We ran SevenNet-l3i5 (machine-learned potential) on NiO (nickel oxide) in P4_2/mmc (uniaxial strain ∥ [100]: -2%) and found that its lowest optical phonon at the zone centre (negative if imaginary) is 97.00 cm⁻¹.

We ran MACE-MPA-0 (machine-learned potential) on LiO3Cl in P2_1/m and found that its lowest optical phonon at the zone centre (negative if imaginary) is 28.10 cm⁻¹.

We ran LDA on GeS (germanium monosulfide) in Pnma (in the unit cell of GeSe) and found that its theoretical band gap is 1.1 eV. Experiment gives unstrained GeS (orthorhombic, Pnma) a band gap of 1.8 eV.

We ran PET-OMat-S (machine-learned potential) on RuCoGa2 in P4/mmm and found that its lowest optical phonon at the zone centre (negative if imaginary) is 129.7 cm⁻¹.

When NiAu2O4 in I41/a (-1% biaxial strain in the (001) plane) is calculated with GGA-PBE (remark: doubtful), the density of states within about 0.4 eV of the Fermi level is 0.401 states/eV per atom.

When HfFe5Sn2Ge2 in Cm (+3% biaxial strain in the (100) plane) is calculated with GGA-PBE, the volume is 17 Å³/atom.

We ran GGA-PBE on Al3FeCo2Ni2 in I4mm and found that its density of states within about 0.2 eV of the Fermi level is 0.523 states/eV per atom, its spin polarisation near the Fermi level is -17.71 % and its largest spin moment on one atom is 2.771 μB.

We ran GGA-PBEsol on PtS (platinum(II) sulfide) in P6_3/mmc and found that its volume is 16 Å³/atom. Experimentally, PtS (P42/mmc) has a volume of 18.36 Å³/atom (diffraction).

When ordered Hf0.25Zr0.75S2 in P-4m2 is calculated with LAK, the theoretical smallest direct gap is 1.409 eV.

We ran optB88-vdW on RuSi2 in Fm-3m (remark: without LO-TO splitting) and found that its highest zone-center phonon is 240 cm-1.

We ran GGA-PBE on ZrSnS4 in C2/m and found that its theoretical band gap is 0.0 eV.

When GaSn2N in P6_3/mmc is calculated with GGA-PBE, the density is 6.761 g/cm³, the mean distance to the nearest neighbour is 2.641 Å, the lattice constant a is 3.300 Å, the lattice constant c is 16.73 Å and the mean distance from the Ga site to its 12 nearest neighbours is 3.294 Å.

We ran PET-OMat-S (machine-learned potential) on ZnSnO3 in C2/m (-0.8% biaxial strain in the (100) plane) and found that its energy relative to the unstrained cell is 0.954 meV/atom and its mean in-plane stress, positive in tension is -1.464 GPa.

We ran PET-OMat-S (machine-learned potential) on CaMnO3 in R-3 and found that its shear modulus (Hill average) is 60.82 GPa, its Young's modulus (Hill average) is 157.3 GPa, its Poisson's ratio (Hill average) is 0.293, its longitudinal speed of sound in a polycrystal is 7.255 km/s, its transverse speed of sound in a polycrystal is 3.922 km/s and its elastic Debye temperature is 569.0 K. As measured, CaMnO3 (Pnma) has a Debye temperature of 648 K (200 K, calorimetric, heat capacity fit).

When TiTaNbCo9 in Amm2 is calculated with GGA-PBE, the longest distance from Ti to its first shell of neighbours is 2.568 Å.

When WMoS2Se2 in Pm ((001) in-plane biaxial strain of -3%) is calculated with r2SCAN+D3(BJ), the lattice constant a is 5.440 Å, the lattice constant b is 3.140 Å, the lattice constant c is 6.688 Å, the density is 7.579 g/cm³, the mean distance to the nearest neighbour is 2.425 Å and the shortest distance from W to its first shell of neighbours is 2.382 Å.

When TiMoS5 in Pmn2_1 is calculated with RPBE (remark: doubtful: it includes the strain energy of another functional's geometry), the formation energy is -0.4 eV/atom.

When K3SbCl6 in Fm-3m is calculated with LDA, the electron effective mass is 0.61 m_e.

When V2MnO3F3 in Pmn2_1 is calculated with r²SCAN, the largest spin moment on one atom is 4.350 μB.

We ran HSE on HgMgS2 in P3m1 and found that its theoretical smallest direct gap is 1.683 eV.

We ran GGA-PBEsol on K2Zn6O7 in P4_2/mnm ((100) in-plane biaxial strain of -0.75%) (remark: doubtful: the cell's symmetry or starting geometry may have kept it from a lower structure) and found that its hole mass (harmonic mean over directions) is 1.067 m_e and its energy relative to the unstrained cell is 0.749 meV/atom.

When ordered Ga0.75Al0.25P in Amm2 ((001) in-plane biaxial strain of -1%) is calculated with PBEsol+D3, the electron effective mass is 0.32 m_e.

When Co3PdNi2 in P3m1 is calculated with revPBE, the density of states within about 0.2 eV of the Fermi level is 1.153 states/eV per atom, the spin polarisation near the Fermi level is -71.54 % and the largest spin moment on one atom is 1.830 μB.

We ran LDA on Sr2TiMnO6 in Fm-3m ((001) in-plane biaxial strain of +1.2%) and found that its largest spin moment on one atom is 2.509 μB, its energy relative to the unstrained cell is 3.792 meV/atom and its mean in-plane stress, positive in tension is 4.831 GPa.

When Ti2MoPtSi4 in Pm ((001) in-plane biaxial strain of +3%) is calculated with GGA-PBEsol (remark: doubtful: the average over energy may be far from the value at the Fermi level itself, and can even change the other way), the density of states within about 0.2 eV of the Fermi level is 0.713 states/eV per atom.

When MgCdAl4O8 in F-43m is calculated with GGA-PBEsol, the density is 4.385 g/cm³, the mean distance to the nearest neighbour is 1.945 Å, the lattice constant a is 8.264 Å and the mean distance from the Cd site to its 4 nearest neighbours is 2.073 Å.

We ran PET-MAD-S 1.6 (machine-learned potential) on NbVSi2 in Pmmm and found that its bulk modulus is 155 GPa.

We ran GLLB-SC on GePtF6 in R-3m and found that its electron effective mass is 1.73 m_e.

When Ga3AlN3Sb in P3m1 is calculated with LDA, the density of states within about 0.2 eV of the Fermi level is 0.169 states/eV per atom.

When Mn3TeO6 (manganese orthotellurate) in R-3 ((11-20) in-plane biaxial strain of -0.75%) is calculated with r²SCAN (remark: not the ground state), the magnetic moment is 1.5 μB/atom.

We ran GGA-PBE on CrFe4Co10Ga5 in R-3m and found that its lattice constant a is 4.044 Å and its lattice constant c is 49.51 Å.

When BaCaLuAsO6 in P4_2/mmc ((001) in-plane biaxial strain of +1%) is calculated with GGA-PBE, the strain normal to the (001) plane is -0.557 %.